First-principles data

compound  symmetry  case  method  remark  result  observed
Ga₂AlAsSb₂  P3m1, no. 156  -  PBEsol  -  E_f -0.16 eV/atom  -
Cs₂Zn₃N₂Se  P6/mmm, no. 191  -  LDA  -  E_f -0.26 eV/atom  -
AuTlMn₃O₈  Cm, no. 8  -  PBE  doubtful: it includes the strain energy of another functional's geometry  E_f -1.19 eV/atom  -
Ga2SeS  -  sheet  PBEsol  doubtful  electron affinity χ 3.82 eV  -
beta-Cu₂As₂O₇  -  -  PBEsol  -  ⟨dNN⟩ (Cu site, 6-fold coordination) 2.185 Å  -
AlNO4  I-4  -  PBE  without LO-TO splitting  highest-frequency Γ mode without LO–TO splitting 917 cm-1  -
CuAsTe2  P-4m2  -  PBEsol  -  atomic volume 27.7 A^3/atom  -
ZnN₂O₆  Pa3̄, no. 205  [111] axis strained uniaxially by -1.5%  PBEsol  -  a-axis length 7.469 Å; volumetric mass density 3.020 g/cm³; mean NN distance 1.349 Å; d_min(N–first shell) 1.254 Å; distance from N to its farthest first-shell neighbor 1.255 Å; mean transverse normal strain 0.449 %  -
Ca3Cu2O4Cl2  I4/mmm  -1% biaxial strain in the (001) plane  PBEsol  -  strain energy 2.677 meV atom⁻¹; mean in-plane stress (negative in compression) -3.166 GPa  -
ScAlO₃  R3, no. 146  under biaxial strain of -0.5% in the (0001) plane  PBEsol  -  εzz (z normal to the (0001) plane) 0.391 %  -
RbAgI₂  P3̄m1, no. 164  under 3 GPa  PBEsol  -  volume change -9.541 %  -
V₄InC₃  P6₃/mmc, no. 194  under biaxial strain of +3% in the (0001) plane  PET-OMAD-S (machine-learned potential)  -  strain energy 20.47 meV atom⁻¹; mean in-plane stress (negative in compression) 10.03 GPa  -
HfPtTi  Pnma  at 10 GPa  r2SCAN+D3(BJ)  -  atomic volume 17.2 A^3/atom  -
mackinawite (FeS)  P4/nmm, no. 129  -  r2SCAN+rVV10  without LO-TO splitting  highest-frequency Γ mode without LO–TO splitting 424 cm-1  -
Zr2AgC  P63/mmc  -  LDA  -  computed energy gap 0.00 eV  -
CoVO₄  Cmmm, no. 65  under biaxial strain of -0.5% in the (010) plane  PBEsol  -  electronic DOS in a window of about ±0.2 eV centered on the Fermi energy 0.499 states/eV per atom; strain energy 1.082 meV atom⁻¹; mean in-plane stress (negative in compression) -3.483 GPa  -
Mg₂LaNi₉  R3̄m, no. 166  -  PBE  doubtful: it includes the strain energy of another functional's geometry  E_f -0.22 eV/atom  -
Ba₃Si₆N₂O₁₂  P3̄, no. 147  [11̄00] axis strained uniaxially by +2%  PBEsol  -  electron effective mass m* 0.47 m₀  -
wurtzite CdTe  P63mc  +2% biaxial strain in the (11-20) plane  PBEsol  -  a-axis length 4.633 Å; unit cell dimension c 7.670 Å; volumetric mass density 5.704 g/cm³; mean NN distance 2.824 Å; d_min(Te–first shell) 2.824 Å; distance from Te to its farthest first-shell neighbor 2.845 Å  unstrained CdTe (wurtzite, P63mc): a = 4.57, c = 7.47 Å (298 K), density = 5.9 g/cm³ (300 K)
cubic SrTiO₃  -  -  LDA  -  Voigt-Reuss-Hill Poisson ratio ν_VRH 0.242; polycrystalline longitudinal sound velocity 8.334 km/s; shear sound speed (polycrystalline) 4.864 km/s; Debye characteristic temperature from elastic data 711.1 K  Poisson's ratio = 0.237, longitudinal speed of sound = 8.03 km/s (perovskite, isotropic aggregate value), transverse speed of sound = 4.778 km/s (perovskite, 298 K, Hill average of single-crystal elastic constants, ultrasonic pulse), Debye temperature = 515 K (from heat capacity below 9 K, on a single crystal)
LiPbI₃  Pm3̄m, no. 221  -  PBE  -  volumetric mass density 3.868 g/cm³; mean NN distance 3.435 Å; a-axis length 6.345 Å; ⟨dNN⟩ (Li site, 12-fold coordination) 4.486 Å  -
IrAl₂  P4/mmm, no. 123  [110] axis strained uniaxially by +1.5%  PBEsol  -  atomic volume 17.0 A^3/atom  -
La₂RuAlO₆  P4/mmm, no. 123  -  LDA  -  electronic DOS in a window of about ±0.2 eV centered on the Fermi energy 0.279 states/eV per atom  -
defect chalcopyrite HgGa₂S₄  -  [001] axis strained by +2%, remaining dimensions unchanged  PBE  -  hole effective mass (harmonic mean over directions) 0.448 m₀; strain energy 1.368 meV atom⁻¹; applied uniaxial stress (σ > 0 for tension) 1.075 GPa  -